In experiments on VN (rock-salt (B1), Fm-3m), the density is 6.13 g/cm³ (theoretical density from lattice constant). Within PBEsol, VN (P63/mmc) is found to have a density ρ of 6.501 g/cm3, a mean distance to the closest neighbouring atom of 2.032 Å, a lattice parameter along the a axis of 2.741 Å, a length of lattice vector c of 5.099 Å and a d$_{min}$(V–any atom) of 2.032 Å.
BaSrTiSnO$_{6}$ (P4/nmm, #129) was studied in PBE (remark: doubtful: the cells may differ in a second way, such as a distortion that only some of them made, so their differences needn't come from the stated change), where its density ρ equals 6.010 g/cm3, its mean distance to the closest neighbouring atom equals 2.160 Å, its lattice parameter along the a axis equals 5.754 Å and its length of lattice vector c equals 8.138 Å.
In experiments on LaHg (Pm-3m), a = 3.837 Å. B2 LaHg was studied in PBE, where its density ρ equals 9.385 g/cm3, its mean distance to the closest neighbouring atom equals 3.392 Å, its lattice parameter along the a axis equals 3.916 Å and its avg. NN distance at the La site (8 neighbors) equals 3.392 Å.
Within PBEsol, TiHfFe$_{4}$ (F$\bar{4}$3m, #216) (remark: doubtful) is found to have a density ρ of 9.662 g/cm3, a mean distance to the closest neighbouring atom of 2.524 Å, a lattice parameter along the a axis of 6.762 Å and an avg. NN distance at the Ti site (16 neighbors) of 2.834 Å.
As measured, ZrS2 (hexagonal, P-3m1) has a density of 3.82 g/cm³ (theoretical density). ZrS$_{2}$ (P2$_{1}$/c, #14) was studied in PBEsol, where its density ρ equals 4.333 g/cm3, its mean distance to the closest neighbouring atom equals 2.519 Å, its lattice parameter along the a axis equals 6.043 Å, its b lattice parameter equals 6.340 Å, its length of lattice vector c equals 6.300 Å and its lattice angle β of the conventional cell equals 99.31 degrees.
LiAg$_{5}$Pb$_{2}$ (Pm, #6) was studied in PBEsol, where its density ρ equals 10.64 g/cm3, its mean distance to the closest neighbouring atom equals 2.880 Å, its lattice parameter along the a axis equals 5.246 Å, its b lattice parameter equals 4.790 Å, its length of lattice vector c equals 5.967 Å and its lattice angle β of the conventional cell equals 90.92 degrees.
In the lab, unstrained La2Si2O7 (monoclinic, P21/c) shows a density of 4.85 g/cm³. La$_{2}$Si$_{2}$O$_{7}$ (Fd$\bar{3}$m, #227) (under uniaxial strain of -1.6% in the [001] direction) was studied in PBE, where its density ρ equals 5.837 g/cm3, its mean distance to the closest neighbouring atom equals 1.970 Å, its smallest first-neighbour distance of lanthanum equals 2.176 Å, its longest La–X distance (X = first-shell neighbor) equals 2.176 Å and its mean lateral strain ε$_{lat}$ equals 0.515 %.
Within PBEsol, wurtzite InBi is found to have a density ρ of 7.089 g/cm3, a mean distance to the closest neighbouring atom of 2.907 Å, a lattice parameter along the a axis of 4.745 Å, a length of lattice vector c of 7.780 Å and a d$_{min}$(Bi–any atom) of 2.907 Å.
Nb$_{2}$PbS (Imm2, #44) was studied in PBEsol, where its density ρ equals 9.314 g/cm3, its mean distance to the closest neighbouring atom equals 2.579 Å, its lattice parameter along the a axis equals 3.100 Å, its b lattice parameter equals 3.308 Å, its length of lattice vector c equals 14.78 Å and its avg. NN distance at the Pb site (6 neighbors) equals 3.061 Å.
Within PBE, MgCdAl4O8 (F-43m) (+3% biaxial strain in the (001) plane) is found to have a density ρ of 4.186 g/cm3, a mean distance to the closest neighbouring atom of 1.941 Å, a smallest first-neighbour distance of cadmium of 2.115 Å, a longest Cd–X distance (X = first-shell neighbor) of 2.115 Å and an out-of-plane strain normal to (001) of -3.673 %.
Zr3Ti3In2C2 (Pmmm) was studied in PBE, where its density ρ equals 6.451 g/cm3, its mean distance to the closest neighbouring atom equals 2.367 Å, its lattice parameter along the a axis equals 4.264 Å, its b lattice parameter equals 4.574 Å and its length of lattice vector c equals 8.856 Å.
Measurements on Co (P63/mmc) find a density of 8.9 g/cm³ (α, hexagonal) and a = 2.51 Å (hcp, 298 K). α-Co (P6$_{3}$/mmc, #194) was studied in PBEsol, where its density ρ equals 9.483 g/cm3, its mean distance to the closest neighbouring atom equals 2.435 Å, its lattice parameter along the a axis equals 2.452 Å, its length of lattice vector c equals 3.962 Å and its avg. NN distance at the Co site (12 neighbors) equals 2.444 Å.
When InI3O9 (P63) is measured, a = 9.541, c = 5.266 Å (293 K, diffraction). Within PBE, InI3O9 (P63) is found to have a density ρ of 4.759 g/cm3, a mean distance to the closest neighbouring atom of 1.858 Å, a lattice parameter along the a axis of 9.670 Å, a length of lattice vector c of 5.511 Å and an avg. NN distance at the In site (6 neighbors) of 2.186 Å.
Within PBEsol, CaFe$_{2}$TiO$_{6}$ (R3, #146) is found to have a density ρ of 4.595 g/cm3, a mean distance to the closest neighbouring atom of 1.954 Å, a lattice parameter along the a axis of 5.177 Å, a length of lattice vector c of 13.81 Å and an avg. NN distance at the Ca site (9 neighbors) of 2.589 Å.
As measured, PbTiO3 (P4mm) has a density of 7.9 g/cm³ (single crystal) and a = 3.899, c = 4.153 Å (tetragonal perovskite). Within PBEsol, macedonite (PbTiO$_{3}$) (remark: doubtful) is found to have a density ρ of 7.925 g/cm3 and a length of lattice vector c of 4.258 Å.
HfRuVN3 (I4mm) was studied in PBEsol, where its density ρ equals 10.24 g/cm3, its mean distance to the closest neighbouring atom equals 2.018 Å, its lattice parameter along the a axis equals 3.072 Å, its length of lattice vector c equals 12.81 Å and its mean radius of the first coordination shell around the vanadium site equals 1.867 Å.
HfWO$_{5}$ (Pmn2$_{1}$, #31) was studied in PBEsol, where its density ρ equals 7.410 g/cm3, its mean distance to the closest neighbouring atom equals 1.888 Å, its lattice parameter along the a axis equals 3.824 Å, its b lattice parameter equals 3.912 Å, its length of lattice vector c equals 13.25 Å and its mean radius of the first coordination shell around the hafnium site equals 1.972 Å.
Sr2SnTiO6 (P4/mmm) was studied in PBEsol, where its density ρ equals 5.766 g/cm3, its mean distance to the closest neighbouring atom equals 2.121 Å, its lattice parameter along the a axis equals 3.986 Å, its length of lattice vector c equals 7.935 Å and its avg. NN distance at the Sr site (12 neighbors) equals 2.815 Å.
Zr$_{2}$TiWSi$_{4}$ (Pmm2, #25) was studied in r2SCAN, where its density ρ equals 6.581 g/cm3, its mean distance to the closest neighbouring atom equals 2.581 Å, its lattice parameter along the a axis equals 3.616 Å, its b lattice parameter equals 7.470 Å, its length of lattice vector c equals 4.919 Å and its avg. NN distance at the W site (6 neighbors) equals 2.563 Å.
Within rev-vdW-DF2, TaHf$_{3}$Se$_{2}$Te$_{6}$ (P3m1, #156) is found to have a density ρ of 8.091 g/cm3, a mean distance to the closest neighbouring atom of 2.806 Å, a lattice parameter along the a axis of 3.773 Å, a length of lattice vector c of 27.31 Å and an avg. NN distance at the Ta site (6 neighbors) of 2.753 Å.
Within PBEsol, In5Al3P8 (R3m) (R3m order with 38% unlike pairs) is found to have a density ρ of 3.997 g/cm3, a mean distance to the closest neighbouring atom of 2.438 Å, a lattice parameter along the a axis of 4.046 Å and a length of lattice vector c of 79.36 Å.
In experiments on NaVS2 (R-3m), a = 3.57, c = 19.65 Å (α-NaFeO2 type, hexagonal axes). Within PBE, O3-type NaVS$_{2}$ is found to have a density ρ of 3.143 g/cm3, a mean distance to the closest neighbouring atom of 2.557 Å, a lattice parameter along the a axis of 3.587 Å, a length of lattice vector c of 19.63 Å and a d$_{min}$(V–any atom) of 2.463 Å.
As measured, AuY (Pm-3m) has a = 3.559 Å (diffraction). Within PBE, B2 AuY is found to have a density ρ of 10.13 g/cm3, a mean distance to the closest neighbouring atom of 3.122 Å, a lattice parameter along the a axis of 3.605 Å and an avg. NN distance at the Au site (8 neighbors) of 3.122 Å.
L12 VRh$_{3}$ (under uniaxial strain of +0.8% in the [001] direction) was studied in PBEsol, where its density ρ equals 11.15 g/cm3, its mean distance to the closest neighbouring atom equals 2.656 Å, its smallest first-neighbour distance of vanadium equals 2.656 Å, its longest V–X distance (X = first-shell neighbor) equals 2.670 Å and its mean lateral strain ε$_{lat}$ equals -0.234 %.